Within rVV10, C<sub>4</sub>H<sub>2</sub>N<sub>10</sub>O<sub>7</sub> [Pc, monoclinic] (at p = 3 GPa) is found to have a hole mass (harmonic mean over directions) of 2.829 m_e.

Within HSE06, Cr<sub>2</sub>CuTe<sub>4</sub> [Fd-3m, cubic] (UUDD spin arrangement) is found to have a calculated band gap of 0.00 eV.

Within rVV10, MgSnO2 [Imma] is found to have an energy of formation of -1.92 eV per atom.

SnSr<sub>6</sub>SiNF [F-43m, cubic] was studied in HSE06, where its energy of formation equals -1.10 eV per atom.

Pd5PbAs [P4/mmm] (-2.4% biaxial strain in the (001) plane) was studied in LDA, where its mean in-plane stress, positive in tension equals -5.883 GPa.

Within PET-OMat-S (machine-learned potential), Ga<sub>2</sub>In [I4/mmm, tetragonal] is found to have an energy of formation of 0.05 eV per atom.

Experiment gives unstrained C12H10CuN12 (P-1) a volume of 10.92 Å³/atom (293 K, diffraction). Within r2SCAN+D3(BJ), C<sub>12</sub>H<sub>10</sub>CuN<sub>12</sub> [P-1, triclinic] (ε<sub>biax</sub> = +0.75% in the (001) plane) is found to have a volume of 10.5 Å³ per atom.

Sc<sub>4</sub>C<sub>3</sub> [I-43d, cubic] ((001) biaxial strain, ε<sub>∥</sub> = +1.5%, ε<sub>⊥</sub> = 0) was studied in HSE06, where its calculated band gap equals 1.10 eV.

Co<sub>2</sub>MgCaSi<sub>2</sub> [P-3m1, trigonal] (at p = 3 GPa) was studied in r2SCAN, where its lattice constant a equals 4.003 Å, its lattice constant c equals 6.738 Å, its density equals 4.235 g/cm³, its mean distance to the nearest neighbour equals 2.467 Å, its shortest distance from Mg to its first shell of neighbours equals 2.492 Å and its longest distance from Mg to its first shell of neighbours equals 2.692 Å.

SnCd<sub>3</sub>Si<sub>2</sub>O<sub>8</sub> [C2/m, monoclinic] was studied in BEEF-vdW, where its calculated band gap equals 1.71 eV.

HfPdAg [I4mm] (-0.5% uniaxial strain along [110]) was studied in r2SCAN, where its density of states within about 0.2 eV of the Fermi level equals 0.342 states/eV per atom, its mean Fermi velocity equals 5.660 10⁵ m/s, its energy relative to the unstrained cell equals 0.348 meV/atom and its uniaxial stress, positive in tension equals -1.176 GPa.

Within r2SCAN, SrCd5 [F-43m] is found to have a volume of 25.2 Å³ per atom.

Pt2AuTe6 [P-31m] was studied in PET-OMat-S (machine-learned potential), where its bulk modulus equals 53 GPa.

Within r2SCAN, MgCd5Se3Te3 [Pm] is found to have a mean electron mass of 0.12 electron masses.

Within PBEsol, SrPd4O8 [R-3m] (on the lattice of SrNi4O8) (remark: doubtful: the cells may be in different spin or electronic states, so their differences needn't come from the stated change) is found to have a density of states within about 0.4 eV of the Fermi level of 0.710 states/eV per atom.

Within r2SCAN, RbKLi2Cd2Te4 [C222] (remark: doubtful) is found to have a hole mass (harmonic mean over directions) of 0.529 m_e.

Within LDA, TaTiZr<sub>2</sub>S<sub>8</sub> [P-3m1, trigonal] is found to have a density of states within about 0.4 eV of the Fermi level of 0.305 states/eV per atom.

Within optB88-vdW, Na2Zn2AsP [P-4m2] is found to have a bulk modulus of 55 GPa.

Within HSE06, PdNiCo<sub>2</sub> [P4/nmm, tetragonal] is found to have a net moment of 1.21 μB per atom.

Within HISS, NbLa<sub>3</sub>O<sub>7</sub> [Pnma, orthorhombic] is found to have a calculated smallest direct gap of 5.176 eV and a hole mass (harmonic mean over directions) of 2.268 m_e.

Experimentally, KCdF3 (Pnma) has a volume of 16.13 Å³/atom (diffraction). Within HSE06, cubic KCdF3 [Pm-3m] is found to have a volume of 17.4 Å³ per atom.

Within PBEsol, hexagonal strontium nickelate [P6<sub>3</sub>/mmc, hexagonal] is found to have a volume of 11.7 Å³ per atom.

Within HSE06, Sc3SnC2 [P63/mmc] is found to have an energy of formation of -0.65 eV per atom.

C<sub>4</sub>H<sub>11</sub>NO<sub>2</sub>Te [Pmn2<sub>1</sub>, orthorhombic] was studied in r2SCAN+D3(BJ), where its lattice constant a equals 8.088 Å, its lattice constant b equals 6.920 Å, its density equals 2.259 g/cm³, its mean distance to the nearest neighbour equals 1.217 Å, its shortest distance from H to its first shell of neighbours equals 1.030 Å and its longest distance from H to its first shell of neighbours equals 1.096 Å.